PdLi₃Ge (P6₃mc, No. 186) was studied in r²SCAN+rVV10, where its formation energy from the elements equals -0.44 eV/atom.
Fe₂CuNa₂O₆ (C2, No. 5) was studied in r²SCAN, where its formation energy from the elements equals -1.43 eV/atom.
PbLi₂Cl₄ (I4/mmm, No. 139) was studied in r²SCAN+rVV10, where its formation energy from the elements equals -1.71 eV/atom.
Lu₂Ba₂O₄Te (P-1, No. 2) was studied in PBE, where its formation energy from the elements equals -2.89 eV/atom.
Within r²SCAN+U, NiCuF₆ (R-3, No. 148) is found to have a formation energy from the elements of -1.74 eV/atom.
Within r²SCAN, ReNpB₄ (Pbam, No. 55) is found to have a formation energy from the elements of -0.58 eV/atom.
Rb2CuScCl6 (Fm-3m) was studied in r²SCAN+rVV10, where its formation energy from the elements equals -2.09 eV/atom.
Tl₂TeBr₆ (P4/mnc, No. 128) was studied in r²SCAN, where its formation energy from the elements equals -0.70 eV/atom.
AlLiC (Pnma, No. 62) was studied in HSE06, where its formation energy from the elements equals -0.20 eV/atom.
Pd₂NiLi (Fm-3m, No. 225) was studied in r²SCAN, where its formation energy from the elements equals -0.18 eV/atom.
Rb₂CsOCl (I4/mcm, No. 140) was studied in HSE06, where its formation energy from the elements equals -1.34 eV/atom.
Within r²SCAN+U, Cr₅Li₁₃O₁₈ (C2/c, No. 15) is found to have a formation energy from the elements of -2.15 eV/atom.
Experiment gives FeO3H3 (phase not stated) a formation enthalpy of -823 kJ/mol (298 K). FeO₃H₃ (R-3, No. 148) was studied in r²SCAN+rVV10, where its formation energy from the elements equals -1.30 eV/atom.
Within r²SCAN, Mn₂HfSi₂ (I4/mmm, No. 139) is found to have a formation energy from the elements of -0.56 eV/atom.
AlLiF₄ (Pnc2, No. 30) was studied in HSE06, where its formation energy from the elements equals -3.50 eV/atom.
Within r²SCAN+rVV10, Ba₂K₂OTe₂ (I4/mmm, No. 139) is found to have a formation energy from the elements of -1.88 eV/atom.
PdAg₂Cl₅ (P-1, No. 2) was studied in r²SCAN, where its formation energy from the elements equals -0.63 eV/atom.
Within r²SCAN+D4, AsOF₃ (R3m, No. 160) is found to have a formation energy from the elements of -1.90 eV/atom.
LiMnGe2O6 (Cmce) was studied in r²SCAN+U+rVV10, where its formation energy from the elements equals -1.99 eV/atom.
In experiments on NaYF4 (alloy, P-6), the formation enthalpy is -2311 kJ/mol (298 K, oxide melt solution calorimetry). NaYF4 (P3) was studied in r²SCAN0, where its formation energy from the elements equals -4.11 eV/atom.
Within PBE, BPO4 (Cc) is found to have a formation energy from the elements of -2.27 eV/atom.
Within r²SCAN, Ca2MgAg (Fm-3m) is found to have a formation energy from the elements of -0.12 eV/atom.
Within r²SCAN, Fe₂YGe₂ (I4/mmm, No. 139) is found to have a formation energy from the elements of -0.47 eV/atom.
CuBa₄O₅ (Cmcm, No. 63) was studied in r²SCAN+rVV10, where its formation energy from the elements equals -2.46 eV/atom.